First-principles data

PET-OMat-S (machine-learned potential) gives AgCu [P2_1/m, #11] an E_f of 0.08 eV per atom. PET-OMAD-S (machine-learned potential) gives Na2HgSnSe4 [I-4, #82] an E_f of -0.60 eV per atom. As measured, BaUO4 (Pbcm) has a formation enthalpy of -1994 kJ/mol (compiled experimental value). r2SCAN meta-GGA predicts that BaUO4 [Pbcm] has an E_f of -3.45 eV per atom. MACE-MPA-0 (machine-learned potential) predicts that LaNi4Zn2 [I4/mmm, #139] has an E_f of -0.26 eV per atom. DFT (PBEsol) gives ordered CsZn3.5Cd0.5PAs2 [Fmm2, #42] an E_f of -0.27 eV per atom. HSE06 hybrid DFT predicts that IrPTe [P2_13, #198] has an E_f of -0.70 eV per atom. r²SCAN+SOC predicts that In4Se3S2 [C2/m, #12] (remark: doubtful: it includes the strain energy of another functional's geometry) has an E_f of -0.64 eV per atom. r2SCAN meta-GGA gives ordered PdTe0.5SeS0.5 [P2_1, #4] (remark: doubtful: it includes the strain energy of another functional's geometry) an E_f of -0.28 eV per atom.